Calculated properties

crystal, space group, theory, remark, result, lab value
BaNd2Ti3O10, P21/m, PBEsol, it relaxed far from the starting structure, volume 12.9 A^3/atom, volume = 12.99 Å³/atom (diffraction)
lanthanum copper oxyselenide, "P4/nmm, No. 129", HSE06, -, calculated direct gap E_g^dir 2.69 eV, band gap = 2.82 eV